Simulation summary

Ru2ZnAl3 (space group P4/mmm) by PBEsol → enthalpy of formation -0.5 eV/atom
Cd2Zn2S3Se (space group R3m), (11-20) surface, 8.0 Å film by r2SCAN+D4 → VBM depth below vacuum 6.2 eV
(10-10) Ba2SrS3 surface (space group No. 164), 11.4 Å film by r²SCAN → electron affinity χ 2.1 eV
TaRhGe (space group Pnma), (010) surface, 5.7 Å film by rev-vdW-DF2 (remark: doubtful: it includes the strain energy of another functional's geometry) → γ_surf 2.6 J/m²
(10-11) Rh2NiAl4 surface (space group No. 166), 14.1 Å film by PBEsol → electron work function 4.2 eV
AgInTeSe (space group No. 4) by HSE12s (remark: doubtful: it includes the strain energy of another functional's geometry) → ΔE_mix vs. P21 AgInTe2 and P21 AgInSe2 13.18 meV atom⁻¹
Ni2Ag2Cu2Al9 (space group No. 156), neutral Al vacancy (site 6 of 9), 45-atom cell by r²SCAN → D(E) averaged from about 0.4 eV below to about 0.4 eV above EF 0.202 states/eV per atom
In4Ga3AlAs8 (space group No. 6), neutral antisite In on the Ga sublattice (site 1 of 3), 32-atom cell by HSE06 → theoretical largest energy gap near the Fermi level 0.857 eV, theoretical HOMO-LUMO energy gap ΔEHL 0.857 eV
(100) NbMo surface (space group No. 129), 9.0 Å film by r²SCAN → electron work function 4.4 eV
Hf3ZrO8 (space group No. 6) by MACE-MPA-0 (machine-learned potential) → enthalpy of formation -3.6 eV/atom
SrZnRhSn2 (space group No. 129) by MACE-MPA-0 (machine-learned potential) (remark: without LO-TO splitting) → highest phonon wavenumber at q = 0 (without LO–TO splitting) 179 cm⁻¹
LaTaO4 (space group I41/a) by PET-OMAD-S (machine-learned potential) → cell volume per atom 14 A^3/atom [experiment: LaTaO4 (Cmc21): volume 13.70 Å³/atom (diffraction)]
HfTi6Sn4 (space group No. 166) by r2SCAN+SOC → D(E) averaged from about 0.4 eV below to about 0.4 eV above EF 0.962 states/eV per atom
(001) Ta2WC3 surface (space group No. 139), 13.2 Å film by r2SCAN+rVV10+SOC (remark: doubtful: it includes the strain energy of another functional's geometry) → γ_surf 1.7 J/m²
(10-10) Ru3CuAl2 surface (space group No. 164), 14.5 Å film by rev-vdW-DF2 → electron work function 4.9 eV
FrTl2In (space group No. 11), neutral Tl vacancy (site 2 of 2), 32-atom cell by SG4 → D(E) averaged from about 0.4 eV below to about 0.4 eV above EF 0.485 states/eV per atom
(110) Cs4CrTe4 surface (space group No. 121), 15.9 Å film by HSE06 → largest atomic spin magnetic moment 3.085 μB
NbCoAl (space group Amm2) by r²SCAN → lattice parameter a 7.909 Å, unit-cell edge length b 4.996 Å, unit-cell parameter c 8.423 Å
(100) HfZr2N surface (space group No. 36), 8.0 Å film by r2SCAN+SOC → D(E) averaged from about 0.2 eV below to about 0.2 eV above EF 0.775 states/eV per atom
ZnTiNb2O8 (space group No. 3), neutral O vacancy (site 3 of 4), 24-atom cell by r²SCAN → maximum change in position of a host atom 0.680 Å
LiAl5O8 (space group No. 212), neutral O interstitial, 56-atom cell, from the pure elements by LDA (remark: doubtful: it includes the strain energy of another functional's geometry) → formation energy E_f 2.1 eV
Bi2O2Te (space group No. 139), In incorporated on the Bi sublattice, 1 in 10 by PBEsol → substitution energy 0.1 eV
(11-20) LiBa2AgP2 surface (space group No. 187), 6.7 Å film by N12 → electron affinity χ 2.0 eV
Ir4In3Sn3 (space group No. 10) by HSE06 → enthalpy of formation -0.3 eV/atom
Ga3AlP3Sb (space group Pmm2) by r²SCAN → lattice parameter a 3.980 Å, unit-cell edge length b 3.984 Å, unit-cell parameter c 11.24 Å
HgZn2SSe2 (space group No. 8) by r²SCAN → theoretical min. direct gap 0.891 eV
In3Al3As4Sb2 (space group No. 8), neutral O interstitial, 36-atom cell, from the pure elements by HSE06 (remark: doubtful: it includes the strain energy of another functional's geometry) → formation energy E_f -1.7 eV
(110) V2Cr2GaSe8 surface (space group No. 44), 5.0 Å film by HSE06 → largest atomic spin magnetic moment 3.141 μB
Sr6N2OF3 (space group No. 12) by PBEsol → lattice parameter a 6.421 Å, unit-cell edge length b 11.14 Å, unit-cell parameter c 6.458 Å, crystal density 4.772 g/cc, nearest-neighbor distance averaged over all atoms 2.571 Å, β angle of the conventional unit cell 109.3 deg
ZnIn2GeO6 (space group No. 12), neutral Zn vacancy, 40-atom cell, from the pure elements by HSE06 (remark: doubtful: it includes the strain energy of another functional's geometry) → formation energy E_f 7.1 eV
GdNbO4 (space group C2/c), (010) surface, 11.0 Å film by PBEsol → γ_surf 1.2 J/m²
In3GaSe4 (space group No. 8), 2D slab, 1 layer by PET-OMAD-S+D3(BJ) (machine-learned potential) → cleavage energy Ecl 0.5 J/m²